In2GaAlN4 (space group R3m), (11-20) surface, 5.0 Å film | PBE | electron affinity: 4.4 eV
trigonal platinum(IV) sulfide (space group P-3m1, No. 164) | PBE+D3(BJ) | volume: 17 Å³ per atom; vs experimental value: volume = 18.26 Å³/atom (diffraction)
ordered In0.5Al0.5P, slab model of the (11-20) surface, about 8 Å thick ({110} on the underlying cubic axes), with As for the outermost P | HSE03 | ionization energy: 5.7 eV
AlB2-type YB2 (space group P6/mmm), (11-20) surface, 6.5 Å film | PBE | work function: 3.1 eV
monoclinic ZnPS3 (space group C2/m, No. 12), 2D form, 1 layer | PBEsol+D3 | hole mass (harmonic mean over directions): 0.477 m_e
MoVS2Se2 (space group P3m1) | PBE+D3(BJ) | density of states within about 0.4 eV of the Fermi level: 0.289 states/eV per atom | spin polarisation near the Fermi level: -22.94 % | largest spin moment on one atom: 0.749 μB
tetragonal strontium copper phosphide (Sr2Cu6P5) (space group I4/mmm, No. 139) | TPSS | density of states within about 0.4 eV of the Fermi level: 0.214 states/eV per atom
Au2Al intermetallic, slab model of the (110) surface, about 9 Å thick, with Be for the outermost Al | PBEsol (remark: doubtful) | density of states within about 0.2 eV of the Fermi level: 0.304 states/eV per atom
gallium(III) nitride, slab model of the (10-10) surface, about 11 Å thick, with In for the outermost Ga | r2SCAN+D3(BJ) | ionization energy: 4.9 eV
hexagonal WTiSe2Te2 (space group P-6m2, No. 187) | rev-vdW-DF2 | density of states within about 0.4 eV of the Fermi level: 0.487 states/eV per atom
orthorhombic Ti2HfCN2 (space group Imm2, No. 44), neutral Hf vacancy (VHf), 30-atom cell | PBE | density of states within about 0.4 eV of the Fermi level: 0.275 states/eV per atom
monoclinic InSe (space group C2/m), sheet, 3 layers | PBE+D3(BJ) | cleavage energy: 0.5 J/m²
tetragonal cadmium indium sulfide (space group I-4, No. 82) | HSE06 | calculated band gap: 2.6 eV; vs experimental value: CdIn2S4 (spinel, Fd-3m): band gap = 2.3 eV
monoclinic gallium aluminum phosphide (GaAl5P6) (space group Cm, No. 8), neutral Al vacancy (VAl) (site 2 of 5), 36-atom cell | LDA (remark: doubtful: the moment doesn't fit the electron count, so bands are partly filled on this k-mesh) | net spin moment of the cell: 1.207 μB | largest spin moment on one atom: 0.146 μB
HfNbC2 (space group P4/mmm), (110) surface, 6.9 Å film | PBE | work function: 3.4 eV
Ge2SeTe (space group Cm) | r2SCAN | shortest distance between two atoms: 2.607 Å
monoclinic Ga5AlP3N3 (space group Cm, No. 8) | SevenNet-l3i5 (machine-learned potential) | shear modulus (Hill average): 37.49 GPa | Young's modulus (Hill average): 97.87 GPa | highest zone-centre vibration of the computed cell: 476.4 cm⁻¹ | energy of mixing from Ga5AlN6 and Ga5AlP6 in the Cm structure: 238.0 meV/atom | Poisson's ratio (Hill average): 0.305 | Vickers hardness (empirical estimate): 5.661 GPa
Ga5As4Sb (space group Cm), P substituting for As (site 3 of 4), 1 in 12 | r2SCAN | calculated widest gap near the Fermi level: 0.712 eV | calculated gap between filled and empty levels: 0.712 eV
zincblende aluminum nitride, (110) surface, 9.3 Å film | r2SCAN+D3(BJ) | calculated band gap: 3.2 eV; vs experimental value: bulk AlN (zincblende, F-43m): band gap = 5.34 eV
rhombohedral Al5PAs3Sb (space group R3m, No. 160) | PBE | lattice constant a: 4.091 Å | lattice constant c: 50.17 Å
rhombohedral sodium bismuth niobium oxide (Na2BiNbO6) (space group R3, No. 146), neutral Na vacancy (VNa) (site 1 of 2), 30-atom cell | PBE (remark: doubtful: the moment doesn't fit the electron count, so bands are partly filled on this k-mesh) | net spin moment of the cell: 0.824 μB | largest spin moment on one atom: 0.097 μB
hexagonal indium gallium aluminum oxide (In2GaAlO6) (space group P-6m2, No. 187) | HSE06@PBE | calculated widest gap near the Fermi level: 3.522 eV | calculated gap between filled and empty levels: 3.522 eV
C (space group Fd-3m), (110) surface, 6.3 Å film, hydrogen-capped | r2SCAN | ionization energy: 3.4 eV
rhombohedral SnGe4STe4 (space group R3m, No. 160), (11-20) surface, 8.4 Å film | PET-OMat-S (machine-learned potential) | surface energy: 0.2 J/m²
cubic platinum nickel silicide (PtNiSi) (space group F-43m, No. 216), (110) surface, 7.8 Å film | LDA | density of states within about 0.2 eV of the Fermi level: 0.525 states/eV per atom
SnSe2 (space group Fd-3m), (001) surface, 8.3 Å film | HSE06@PBE | ionization energy: 6.2 eV
hexagonal TaNbSe2Te2 (space group P-6m2, No. 187), Nb-site Ga (GaNb), 1 in 4 | PBE | density of states within about 0.4 eV of the Fermi level: 0.713 states/eV per atom
NbWMo2S8 (space group P3m1) | PBE+D3(BJ) | lattice constant a: 3.187 Å | lattice constant c: 24.01 Å
rhombohedral gallium aluminum oxide (GaAlO3) (space group R-3, No. 148), (11-20) surface, 9.8 Å film | HSE06@PBE | electron affinity: 4.3 eV
orthorhombic PtSi (space group Pnma), (001) surface, 11.8 Å film | rev-vdW-DF2 (remark: doubtful: it includes the strain energy of another functional's geometry) | surface energy: 1.8 J/m²
monoclinic arsenic(III) telluride (space group C2/m, No. 12), As-site Pb (PbAs) (next to 6 Te), 1 in 12 | LDA (remark: doubtful: it includes the strain energy of another functional's geometry) | substitution energy: 0.0 eV
orthorhombic B3N2P (space group Imm2, No. 44), (100) surface, 6.9 Å film | LDA | electron affinity: 4.7 eV